Simulation summary

compound & symmetry & case & functional & remark & result & lab value \\
\hline
BaNb$_{2}$O$_{6}$ & C2/m & under uniaxial strain of -0.8% in the [001] direction & SevenNet-l3i5 (machine-learned potential) & - & average volume per atom 16.3 Å³/atom & unstrained BaNb2O6 (P21/c): volume 13.86 Å³/atom (diffraction) \\
MgVGe & P4/nmm & P = 4 GPa & r2SCAN+SOC & - & average volume per atom 16.0 Å³/atom & - \\
PdTeSe & P21/c & +0.8% uniaxial strain along [010] & rVV10 & - & density of states within about 0.4 eV of the Fermi energy 0.594 states/eV per atom; total energy per atom referenced to zero strain 0.243 meV atom⁻¹; applied uniaxial stress (σ > 0 for tension) 0.378 GPa & - \\
Ti$_{2}$NbAl$_{5}$ & I4/mmm & - & PBEsol & - & compression modulus 126 GPa & - \\
Zr2MoAu & Fm-3m & - & MACE-MPA-0 (machine-learned potential) & - & compression modulus 167 GPa & - \\
TiMoSSe$_{3}$ & P3m1 & -0.8% biaxial strain parallel to (0001) & GFN1-xTB (tight binding) & doubtful: it relaxed to a cell whose proportions differ from the given one's by over 8%; without LO-TO splitting & highest Γ-point phonon frequency 323 cm-1 & - \\
IrCoAl$_{2}$ & Fm$\bar{3}$m & lattice parameters set to IrRhAl$_{2}$ values & r²SCAN & - & magnetization M 0.15 Bohr magnetons per atom & - \\
InAlBP$_{3}$ & Cm & - & r²SCAN & - & density 3.640 g cm⁻³; average nearest-neighbor distance 2.155 Å; unit cell dimension a 12.45 Å; unit-cell parameter b 3.683 Å; cell length c 5.424 Å; conventional unit cell angle β 115.7 degrees & - \\
SbAsN$_{6}$ & R3 & under uniaxial strain of +0.5% in the [11$\bar{2}$0] direction & PBEsol & without LO-TO splitting & highest Γ-point phonon frequency 911 cm-1 & - \\
V$_{4}$GaGe & P4/mmm & +1% biaxial strain parallel to (001) & r²SCAN & - & density of states within about 0.2 eV of the Fermi energy 0.742 states/eV per atom; total energy per atom referenced to zero strain 2.992 meV atom⁻¹; mean biaxial stress (tension positive) 3.267 GPa & - \\
ZrMn$_{2}$O$_{6}$ & P$\bar{3}$1m & - & SevenNet-0 (machine-learned potential) & not the ground state & average volume per atom 10.9 Å³/atom & - \\
VPd$_{3}$ & Pm$\bar{3}$m & - & HSE06 & doubtful & single-crystal elastic constant C11 103.3 GPa; single-crystal elastic constant C12 126.1 GPa; single-crystal elastic constant C44 84.69 GPa & - \\
Mg$_{6}$Hf$_{2}$ZrIn$_{3}$ & C2/m & P = 2 GPa & HSE06 & - & average volume per atom 20.7 Å³/atom & - \\
MgZn$_{3}$Se$_{2}$Te$_{2}$ & P3m1 & P = 8 GPa & r2SCAN0 & - & theoretical E$_{g}$ 2.99 eV & - \\
ZnIn4As4S & R3m & - & r²SCAN & without LO-TO splitting & highest Γ-point phonon frequency 306 cm-1 & - \\
LiNi$_{2}$P$_{2}$ & I4/mmm & +4.5% biaxial (001) strain at constant perpendicular cell length & SG4 & - & wavenumber of the lowest-lying optical phonon at the Brillouin zone centre (negative if imaginary) 134.9 cm-1 & - \\